Benchmark for Eu2CN2O2 (P-3m1)

Lattice constant c
- calculated, DFT-PBEsol: 8.216 Å
- measured: 8.252 Å (powder X-ray diffraction)

Lattice constant a
- calculated, DFT-PBEsol: 3.781 Å
- measured: 3.805 Å (powder X-ray diffraction)